Simulation summary

A15 V3Pt (Pm-3n), -2% biaxial strain in the (001) plane | r2SCAN | V/N: 13 Å3/atom; vs experimental value: unstrained V3Pt (Pm-3n): volume = 13.95 Å³/atom (diffraction)
HfGeO4 (Pc, monoclinic) | HSE06@PBE | calculated smallest direct gap: 5.520 eV